At the PET-MAD-S 1.6 (machine-learned potential) level, ZrTi3Ag4In4 (P-43m) shows a formation energy from the elements of 0.1 eV/atom.
At the HSE level, Rb2AuCl (R3m) shows a formation energy from the elements of -1.1 eV/atom.
At the PET-MAD-S 1.6 (machine-learned potential) level, BaAgBiS3 (P21/m) shows a frequency of the lowest Γ-point optical mode (negative values denote imaginary frequencies) of 33.50 cm^-1, an orientation-averaged phonon thermal conductivity at 300 K of 0.787 W/m·K and a Tr(κ_L)/3 at 300 K with zero isotopic mass variance of 0.788 W/m·K.
At the PET-OMAD-S (machine-learned potential) level, MgCd4Se5 (R3m) (remark: without LO-TO splitting) shows a highest Γ-point phonon frequency of 290 cm^-1.
At the HISS level, Hf2NZr (#65) shows an average volume per atom of 18 A^3/atom.
According to optB88-vdW, Ni6TaV (#65) has a density of electronic states g(E) within roughly 0.2 eV on either side of the Fermi level of 0.560 states/eV per atom.
According to PBEsol+U, BBr2KMgO3Zn (#146) has an average electronic part of the relative permittivity of 2.517, a n_avg (long-wavelength limit, mean over directions) of 1.587 and a n_e − n_o of 0.016.
According to OFR2, Ca3O4Sr (#221) has a formation energy from the elements of -2.9 eV/atom.
According to HSE, GeAs4STe6 (P-3m1) (remark: doubtful: it includes the strain energy of another functional's geometry) has a formation energy from the elements of 0.0 eV/atom.
According to r²SCAN, La2RhC (Immm) has an average volume per atom of 27 A^3/atom.
When Zn2SiO4 (willemite, R-3) is measured, the band gap is 5.4 eV. At the PBEsol+D3(BJ) level, Zn2SiO4 (zinc silicate) (#121) shows a calculated VBM–CBM gap of 2.6 eV.
At the MACE-MPA-0 (machine-learned potential) level, Br4NaTl3 (#65) (uniaxial strain ε = +3% along [010]) shows an average volume per atom of 37 A^3/atom.
According to PET-OMat-S (machine-learned potential), As2HfNi2 (#164) (remark: without LO-TO splitting) has a highest Γ-point phonon frequency of 284 cm^-1.
According to OFR2, Cu2O2S2Sr2Zn (#139) has a calculated minimum direct energy gap of 1.273 eV.
According to SOGGA, Mo2NbO6Ti (#146) has a magnetic moment of 0.2 μB/atom.
At the GGA-PBEsol level, InMo3 (#123) shows an average volume per atom of 17 A^3/atom.
At the PET-OMAD-S (machine-learned potential) level, AuCuRb2Se2 (#12) (in the unit cell of Rb2AuCuTe2) (remark: without LO-TO splitting) shows a highest Γ-point phonon frequency of 297 cm^-1.
At the rev-vdW-DF2 level, Ga2InPd4Sc (#123) (remark: doubtful: it includes the strain energy of another functional's geometry) shows a formation energy from the elements of -0.6 eV/atom.
According to GGA-PBEsol, 2H-CuO2Y (#194) ((10-10) biaxial strain, ε = -1.6%) has an energy difference ΔE with respect to the unstrained lattice of 6.742 meV per atom and an average in-plane stress (tensile positive) of -4.383 GPa.
As measured, BaAl2O4 (P6322) has a volume of 14.88 Å³/atom (diffraction). At the r²SCAN level, BaAl2O4 (barium monoaluminate) (#40) shows an average volume per atom of 15 A^3/atom.
At the PET-OMat-S (machine-learned potential) level, Ba3S6Sc2 (#139) shows a formation energy from the elements of -2.0 eV/atom.
According to r²SCAN, PdPtW (#63) (in the unit cell of WPdNi) has a mean NN distance of 2.629 angstrom and an average nearest-neighbor distance at the 12-coordinate Pt site of 2.679 angstrom.
At the AM05 level, F6GaInMn (#149) ((0001) biaxial strain, ε = +1.5%) shows a magnetic moment of 0.6 μB/atom.
At the vdW-DF3-opt1 level, AgGa3P2Se2 (#115) shows an average volume per atom of 22 A^3/atom.